Cr (chromium) in Im-3m by AM05 -> cell parameter a 2.811 Å [experiment: a = 2.88 Å]
orthorhombic LuFeO3 in Pnma by r2SCAN0 -> cell parameter a 5.523 Å, b-axis length 7.539 Å, c-axis lattice parameter 5.188 Å [experiment: a = 5.215, b = 5.554, c = 7.564 Å (orthorhombic perovskite, Pbnm setting, powder XRD, on the paper's own axes)]